Simulation summary

r2SCANh predicts that an Ag-for-Zn substitution (Ag_Zn) (site 3 of 4) in BeZn4S3Te2 (#160) (6.25% Ag doping) (remark: doubtful) has a calculated maximum gap around the Fermi energy of 0.964 eV.

DD-RSH-CAM predicts that a Ga-for-Ge substitution (Ga_Ge) (site 1 of 2) in Hf3Ge3N8 (#5) (on 1 of 6 sublattice sites) has a calculated maximum gap around the Fermi energy of 2.150 eV, a calculated energy of the lowest unoccupied state relative to the highest occupied state of 0.773 eV, a total spin moment ms of the cell of 1 μ_B and a largest atomic spin magnetic moment of 0.305 μ_B.

DD-RSH-CAM gives neutral interstitial O (O_i) in LiLaC2O6 (#15) (supercell of 40 atoms) a calculated maximum gap around the Fermi energy of 9.332 eV and a calculated energy of the lowest unoccupied state relative to the highest occupied state of 9.332 eV.

r2SCAN predicts that Zn2SeTe (Pmm2) has a calculated maximum gap around the Fermi energy of 1.262 eV and a calculated energy of the lowest unoccupied state relative to the highest occupied state of 1.262 eV. In experiments on ZnSe0.5Te0.5 (alloy, F-43m), the band gap is 2.12 eV.

r2SCAN+rVV10 predicts that Fe substituting for Zn (site 3 of 3) in Zn5S2Se3 (Cm) (1 in 15) has a calculated maximum gap around the Fermi energy of 0.785 eV and a calculated energy of the lowest unoccupied state relative to the highest occupied state of 0.785 eV. Experimentally, ZnS0.4Se0.6 (alloy, F-43m) has a band gap of 2.83 eV (film, optical transmittance).

HISS+SOC predicts that a sheet of Hf2PtSe3Te3 has a calculated maximum gap around the Fermi energy of 0.806 eV and a calculated energy of the lowest unoccupied state relative to the highest occupied state of 0.806 eV.

PBEsol0 predicts that a neutral S-site vacancy (V_S) (site 2 of 4) in InGa7Se4S4 (#6) (supercell of 32 atoms) has a calculated maximum gap around the Fermi energy of 1.438 eV and a calculated energy of the lowest unoccupied state relative to the highest occupied state of 1.438 eV.

LDA gives an Al-for-Cd substitution (Al_Cd) (site 2 of 2) in Cd2Zn3Te5 (#8) (on 1 of 6 sublattice sites) a calculated maximum gap around the Fermi energy of 0.787 eV and a calculated energy of the lowest unoccupied state relative to the highest occupied state of 0.000 eV. Measurements on Cd0.4Zn0.6Te (alloy, zinc blende, F-43m) find an optical gap of 1.7 eV (film, direct; thermally evaporated, annealed at 400 C in Ar, UV-VIS-NIR spectroscopy).

GW (G0W0@r2SCAN) predicts that Pb4SnS5 (#12) (remark: doubtful) has a calculated maximum gap around the Fermi energy of 0.415 eV and a calculated energy of the lowest unoccupied state relative to the highest occupied state of 0.415 eV. In experiments on Pb0.8Sn0.2S (alloy, Pnma), the band gap is 1.22 eV (295 K, diffuse reflectance).

rVV10 gives a Ti-for-Hg substitution (Ti_Hg) in hexagonal mercury oxide (on 1 of 12 sublattice sites) a calculated maximum gap around the Fermi energy of 0.827 eV and a calculated energy of the lowest unoccupied state relative to the highest occupied state of 0.827 eV. When undoped HgO (Pnma) is measured, the band gap is 2.19 eV (photoconductivity).

HSE12 gives Pb substituting for Ba in BaOsF6 (R-3m) (1 in 4) (remark: doubtful) a calculated maximum gap around the Fermi energy of 2.821 eV.